Computed values

HfGeO4 (I-4m2) by DFT-r2SCAN -> atomic volume 12 Å³/atom [experimental value: HfGeO4 (I41/a): volume 10.34 Å³/atom (diffraction)]
La2RhCuC (P4/mmm) by PET-MAD-S 1.6 (machine-learned potential) -> bulk elastic modulus 100 GPa